Calculations on Rh2NiCu (space group Cm) (+1.5% uniaxial strain along [100]) with PET-OMat-S (machine-learned potential) yield a cell volume per atom of 13 Å³/atom.

With MACE-MPA-0 (machine-learned potential), we obtain for monoclinic Hf₃Zr₂TiN₆ (space group Cm) (+0.5% uniaxial strain along [100]) a cell volume per atom of 12 Å³/atom.

Calculations on CsRbCl2 (space group P4/mmm) with SevenNet-l3i5+D3(BJ) (machine-learned potential) yield an isotropic shear modulus μ (Hill approximation) of 10.48 GPa, an E_Hill of 26.44 GPa, a second-order elastic constant C11 of 31.48 GPa, a second-order elastic constant C12 of 15.27 GPa, a second-order elastic constant C13 of 8.29 GPa and a second-order elastic constant C33 of 39.09 GPa.

With PBE+D3(BJ), we obtain for rhombohedral CuHFCl (space group R3m) (remark: doubtful) a c of 16.27 Å.

Calculations on cubic La₂CuTiS₆ (space group Fm3̄m) with MACE-MPA-0 (machine-learned potential) yield a ΔHf of -1.3 eV/atom.

With r2SCAN, we obtain for cubic CuAl (space group Pm3̄m) a cell volume per atom of 13 Å³/atom. When CuAl (C2/m) is measured, the volume is 14.03 Å³/atom (diffraction).

Calculations on monoclinic FeSn₃O₂F₁₀ (space group C2/m) with PBE+U yield a maximum local spin moment of 4.390 μB.

With PET-MAD-S 1.6 (machine-learned potential), we obtain for rhombohedral ordered In₀.₂Ga₀.₂Al₀.₆As (space group R3m) a softest optical mode frequency at q = 0 (negative if unstable) of 41.56 cm⁻¹.

Calculations on Co2SiO4 (space group Fd-3m) (no spin) with SCAN (remark: doubtful: it includes the strain energy of another functional's geometry) yield a total energy with respect to the ferromagnetically initialised solution of 1011 meV per Co atom.

With PBEsol, we obtain for trigonal ordered Mg₀.₁₂₅Zn₀.₈₇₅O (space group P3m1) (-2% biaxial strain in the (0001) plane) a hole effective mass (harmonic mean over directions) of 0.572 m₀, a strain-induced change in total energy of 6.761 meV atom⁻¹ and a mean in-plane stress σ∥ (positive = tensile) of -4.433 GPa.

With PBE, we obtain for orthorhombic ordered CuIn₀.₅Al₀.₅O₂ (space group Imm2) (-1% biaxial strain in the (100) plane) a strain-induced change in total energy of 2.727 meV atom⁻¹ and a mean in-plane stress σ∥ (positive = tensile) of -3.452 GPa.

Calculations on orthorhombic BiGaO₃ (space group Imma) with SevenNet-l3i5 (machine-learned potential) yield a Debye temperature from elastic wave velocities of 367.1 K.